Computed values

Task: estimate the PBEsol+DMFT at 600 K, paramagnetic result for Mg4Ti3VN8 [R-3m, rhombohedral].
Answer: DMFT mass renormalization 1.50, Sommerfeld constant per formula unit calculated within DMFT 17.2 mJ/(mol K²), highest DMFT-calculated instantaneous local moment along the quantization axis 1.66 μB, largest screened local moment along one axis from paramagnetic DMFT 0.57 μB and paramagnetic DMFT band gap 0.0 eV

Task: estimate the r2SCAN+rVV10 result for MnIrGe [Pnma, orthorhombic].
Answer: ρ_calc 11.80 g/cm3, formation energy with respect to competing phases 11 meV per atom, cohesive energy per atom 5.45 eV per atom and D(EF) 0.23 per eV per atom

Task: estimate the r2SCAN+U result for Cu2MnGeO4 [I-4, tetragonal].
Answer: ρ_calc 5.37 g/cm3, formation energy with respect to competing phases 104 meV per atom and D(EF) 0.01 per eV per atom

Task: estimate the r2SCANh result for Ga3Al5O12 [P-1, triclinic] (no spin).
Answer: calculated minimum vertical gap between the valence and conduction bands 6.38 eV and ρ_calc 5.03 g/cm3

Task: estimate the r2SCAN+rVV10 result for Cd4As2IBr [I-42m, tetragonal].
Answer: volume per atom 32 Å3/atom

Task: estimate the r²SCAN result for LuVSi [P-62m, hexagonal].
Answer: E_form -0.6 eV per atom

Q: What does r²SCAN give for SmBiMn2Si2O10 [C2, monoclinic]?
A: The maximal altermagnetic spin-splitting energy is 0.31 eV, the mean altermagnetic band splitting is 0.060 eV and the energy of the lowest non-altermagnetic order relative to the lowest altermagnetic order is 0.4 meV per magnetic atom.

Task: estimate the GGA-PBEsol result for the (120) Ti3BO surface [Pnma, orthorhombic].
Answer: E_surf 2.7 J/m2

Q: What does r²SCAN give for KFeO2 [Fdd2, orthorhombic]?
A: The magnetic moment is 0.0 μB per atom.

Q: What does r²SCAN give for Si3BN5 [P-3]?
A: The volume per atom is 10 Å3/atom.

Q: What does r²SCAN give for Al4Si3 [Pmma, orthorhombic]?
A: The E_form is 0.1 eV per atom.

Q: What does r2SCAN+rVV10 give for SnF3 [P-1, triclinic]?
A: The volume per atom is 14 Å3/atom.

Q: What does r2SCAN+rVV10 give for RhVS3 [P3, trigonal]?
A: The volume per atom is 17 Å3/atom.

Task: estimate the r²SCAN result for Na2Li4Ti4Te9 [P3m1, trigonal].
Answer: ρ_calc 4.90 g/cm3, formation energy with respect to competing phases 52 meV per atom, cohesive energy per atom 3.47 eV per atom and D(EF) 0.32 per eV per atom

Q: What does r²SCAN give for the (101) NaTaNb2N4 surface [Pmma, orthorhombic]?
A: The E_surf is 1.9 J/m2.

Q: What does r2SCAN+rVV10 give for Ca2ZrS4 [Pnma, orthorhombic]?
A: The volume per atom is 22 Å3/atom.

Q: What does r²SCAN give for Ti3Mn4Sb [Im-3m]?
A: The volume per atom is 15 Å3/atom.

Q: What does G₀W₀@r2SCAN give for Ba2InTaO6 [Fm-3m]?
A: The calculated direct–fundamental quasiparticle gap difference (G₀W₀, electron–hole interaction neglected) is 0.00 eV.

Task: estimate the r2SCAN+rVV10 result for Cu2CoSe3 [P-3m1, trigonal].
Answer: E_form -0.2 eV per atom

Q: What does HSE give for NiCr3O6 [R3, rhombohedral]?
A: The volume per atom is 10 Å3/atom.

Task: estimate the HSE result for Sr3Ge2O7 [I4/mmm, tetragonal].
Answer: calculated minimum vertical gap between the valence and conduction bands 3.94 eV

In experiments on Zn2SbN3 (alloy, P63mc), the band gap is 1.55 eV (film, 4.25 K, near-band-edge photoluminescence).
Q: What does HSE give for Zn2SbN3 [Imm2]?
A: The calculated minimum vertical gap between the valence and conduction bands is 0.99 eV.

Q: What does r2SCAN+U give for Al2Ti3O5 [P1, triclinic] (remark: the magnetic order is undecided)?
A: The maximum local moment m_max is 0.92 μB, the magnetisation μ0M is 0.07 T and the absolute spin polarisation at the Fermi level is 45 %.

Q: What does r²SCAN give for SrZnTe2 [I4/mcm]?
A: The E_form is -1.2 eV per atom.